LiVPtZn in F-43m
functional: r²SCAN
heat of formation: -0.44 eV/atom

CuGdOSe in #129
functional: AM05+U
largest atomic spin magnetic moment: 6.864 Bohr magnetons

BaCdO8S2 in #148
functional: GGA-PBEsol
average electron effective mass: 0.59 m_0

Cd2MgOS3Zn in #6
functional: HSE
V/N: 20.6 Å^3/atom

Ti3MoCuNi in I4/mmm, +2% biaxial strain in the (110) plane
functional: HSE12s
DOS near E_F (about ±0.4 eV): 0.815 states/eV per atom
strain energy E_s: 6.440 meV/atom
average in-plane stress (tensile positive): 3.491 GPa

Cs3KS2 in P-4m2
functional: vdW-DF
V/N: 43.0 Å^3/atom

C2SiTi in #115, 3 GPa
functional: HSE
theoretical E_g: 1.54 eV

I-Cu2S4W
functional: HSE
theoretical E_g: 2.37 eV
measured: band gap = 2.1 eV (powder, diffuse reflectance)

ordered W0.5Mo0.5O2 in #160
functional: vdW-DF-C09
remark: without LO-TO splitting
highest phonon wavenumber at q = 0 (without LO–TO splitting): 734 1/cm

intermetallic MgHf2Au3 in #123, 10 GPa
functional: PET-OMat-S (machine-learned potential)
V/N: 17.6 Å^3/atom

CaGeIr2Si in #107, +2% (100) biaxial strain
functional: r²SCAN
lattice parameter c: 10.38 Å
crystallographic density D_x: 9.831 g/cm3
mean NN distance: 2.554 Å
shortest Si–neighbor distance in the first coordination shell: 2.356 Å
longest Si–neighbour distance in the first coordination sphere: 2.641 Å
relative change in the (100) interplanar spacing: -1.230 %

Zr3TiTa4Si4 in I4mm
functional: HSE
heat of formation: -0.74 eV/atom

ordered Ge0.75Si0.25 in #51, +3% (010) biaxial strain
functional: GFN1-xTB (tight binding)
lowest zone-centre optic mode frequency (negative when imaginary): 56.72 1/cm

CsZn4BiAs2 in P4/mmm, at 2 GPa
functional: HISS+SOC
lowest zone-centre optic mode frequency (negative when imaginary): -27.16 1/cm

CdZnS2 in Pmn21, on the lattice of CdZnSe2
functional: HSE03
theoretical direct band gap: 1.929 eV

intermetallic Sc2Ru3Pt in #166
functional: GGA-PBEsol
c33: 344.4 GPa
c44: 93.27 GPa
ν_VRH: 0.330
v_L (polycrystal): 5.577 km s⁻¹
transverse wave speed c_T in a polycrystalline solid: 2.812 km s⁻¹
Θ_D (elastic): 371.5 K

Al5P4As in Imm2
functional: r²SCAN
V/N: 20.9 Å^3/atom

ordered Zr2Sn0.25Ge0.75 in #107
functional: HSE12s
V/N: 20.8 Å^3/atom

CuGeTe in #31
functional: GGA-PBEsol
remark: without LO-TO splitting
highest phonon wavenumber at q = 0 (without LO–TO splitting): 200 1/cm

AlGaSTe2 in #9
functional: PET-OMat-S (machine-learned potential)
compression modulus: 21 GPa

intermetallic MgYAuGa in #216, +2% axial strain in the [110] direction
functional: GGA-PBEsol
lowest zone-centre optic mode frequency (negative when imaginary): 82.29 1/cm

LaRhP in I41md, -1.6% uniaxial strain along [110]
functional: r²SCAN
lowest zone-centre optic mode frequency (negative when imaginary): 83.88 1/cm

BaP in P-6m2, on the lattice of CaP
functional: LAK
theoretical E_g: 0.00 eV

YPdCdGe2 in I-4m2
functional: MACE-MPA-0 (machine-learned potential)
c44: 22.53 GPa
ν_VRH: 0.358
v_L (polycrystal): 4.083 km s⁻¹
transverse wave speed c_T in a polycrystalline solid: 1.917 km s⁻¹
Θ_D (elastic): 237.6 K

intermetallic TaV2W3 in #38
functional: GGA-PBEsol
V/N: 15.1 Å^3/atom

intermetallic Lu3Al in #221
functional: DFT-LDA
V/N: 22.6 Å^3/atom

MoNbS3Se in #156
functional: HSE06+D3(BJ)
c33: 89.40 GPa
c44: 18.73 GPa
ν_VRH: 0.237

silver silicide Ag6Si in #12
functional: GGA-PBEsol
heat of formation: 0.05 eV/atom

CdS in R3m, +2.25% biaxial strain in the (0001) plane
functional: rVV10
theoretical direct band gap: 0.803 eV
measured: unstrained CdS (P63mc): band gap = 2.42 eV (bulk)

platinum nickel selenide PtNiSe4 in #12, using the PtNiS4 cell parameters
functional: r2SCAN+D3(BJ)
DOS near E_F (about ±0.2 eV): 0.404 states/eV per atom

intermetallic Ta2W2Cu in #12, using the Ta2W2Mo cell parameters
functional: HSE03+SOC
DOS near E_F (about ±0.2 eV): 0.740 states/eV per atom

intermetallic BaPtPb3 in #107
functional: optPBE-vdW
V/N: 31.2 Å^3/atom